First-principles data

Within HSE06@PBE, an isolated sheet of MoSeTe (remark: doubtful) is found to have an ionization energy of 4.9 eV.
Within PBE, the (010) surface of diaspore (HAlO2) (space group Pnma) (7.1 Å film) is found to have an ionization energy of 6.6 eV.
An isolated sheet of monoclinic S4SnZr (space group P2/m) (1-layer-thick film) was studied in HSE03, where its ionization energy equals 7.0 eV.
Within r2SCAN+rVV10, an isolated sheet of rhombohedral STeW (space group R3m) (2L) (remark: doubtful) is found to have an ionization energy of 5.9 eV.
Within PBEsol, the (001) face of orthorhombic GeSn (space group Pmma) (H-capped slab of thickness 6.2 Å) is found to have an ionization energy of 4.9 eV.
Within LDA, an isolated sheet of hexagonal germanium carbide (space group P63/mmc) (5L) is found to have an ionization energy of 4.9 eV.
Within PBEsol, the (001) face of monoclinic Al4O8Si (space group C2/m) (22.1 Å thick layer) is found to have an ionization energy of 6.6 eV.
Within PBEsol, the (110) face of tetragonal InN2Sc (space group P4/mmm) (11.4 Å thick layer) is found to have an ionization energy of 3.9 eV.
Experimentally, CuInSe2 (I-42d) has an ionisation energy of 5.65 eV (single crystal, (011) face, photoelectron spectroscopy). Within PBE+D3, the (110) face of chalcopyrite copper indium diselenide (6.1 Å thick layer) is found to have an ionization energy of 5.1 eV.
An isolated sheet of trigonal platinum(IV) sulfide (space group P-3m1) (1-layer-thick film) was studied in LDA, where its ionization energy equals 6.5 eV.
Within PBE, the (010) face of orthorhombic AsIn3PSb (space group Imm2) (4.4 Å thick layer) is found to have an ionization energy of 4.8 eV.
The (11-20) surface of MgCdSSe (space group P3m1) (6.2 Å film) was studied in r2SCAN, where its ionization energy equals 6.2 eV.
The (0001) face of rhombohedral InO3Sc (space group R-3) (4.8 Å thick layer) was studied in PBE, where its ionization energy equals 5.4 eV.
Within SCAN, the (11-20) face of trigonal K2PtSi2 (space group P-3m1) (11.5 Å thick layer) is found to have an ionization energy of 3.5 eV.
Within PBEsol, the (111) face of alpha-tin (space group Fd-3m) (H-capped slab of thickness 7.5 Å) is found to have an ionization energy of 4.7 eV.
Within HSEsol, the (11-20) surface of CsKPtCl3Br3 (space group R3m) (15.0 Å film) is found to have an ionization energy of 7.5 eV.
The (100) face of tetragonal As2In3P (space group I-4m2) (4.3 Å thick layer) was studied in r2SCAN, where its ionization energy equals 5.3 eV.
The (11-20) face of trigonal Mg3SSeTe (space group P3m1) (6.4 Å thick layer) was studied in r2SCAN, where its ionization energy equals 5.9 eV.
Within HSE06, Si substituting for B in a sheet of BN (1 in 16) (remark: doubtful) is found to have an ionization energy of 5.3 eV.
The (11-20) face of rhombohedral AlAsInSb (space group R3m) (8.8 Å thick layer) was studied in PBEsol, where its ionization energy equals 4.9 eV.
The (100) face of monoclinic Ge4Si (space group C2/m) (H-capped slab of thickness 17.2 Å) was studied in LDA, where its ionization energy equals 4.3 eV.
Within HSE06@PBE, the (010) face of monoclinic AlGaInP3 (space group Cm) (8.0 Å thick layer) is found to have an ionization energy of 5.9 eV.
Within PBEsol, a (111)-cut slab of calcium chloride (~8 Å thick, outermost Cl replaced by F) is found to have an ionization energy of 6.3 eV.
Within HSEsol, the (010) face of monoclinic Al3InP2Sb2 (space group Cm) (10.6 Å thick layer) is found to have an ionization energy of 5.6 eV.
Within PBEsol, the (11-20) face of rhombohedral bismuth antimonide (space group R3m) (6.7 Å thick layer) is found to have an ionization energy of 4.5 eV.
The (010) face of monoclinic Al2AsGa2N3 (space group Cm) (8.4 Å thick layer) was studied in r2SCAN+SOC, where its ionization energy equals 5.1 eV.
Within r2SCAN, the (010) face of orthorhombic Ge3Si (space group Imm2) (H-capped slab of thickness 6.5 Å) is found to have an ionization energy of 4.6 eV.
Within HSE06@PBE, the (010) face of orthorhombic gallium niobate (space group Cmmm) (10.0 Å thick layer) is found to have an ionization energy of 8.4 eV.
The (110) face of cubic AgNaO (space group F-43m) (4.0 Å thick layer) was studied in PBE, where its ionization energy equals 4.8 eV.
Within PBEsol, the (100) surface of Mg3H2Cl4 (space group I4/mmm) (3.6 Å film) is found to have an ionization energy of 7.4 eV.
Within PBE, the (11-20) surface of Y2ScAlN4 (space group R3m) (8.2 Å film) is found to have an ionization energy of 3.1 eV.
Within revTPSS, the (010) face of orthorhombic InN5Sc2Y2 (space group Immm) (7.0 Å thick layer) is found to have an ionization energy of 3.6 eV.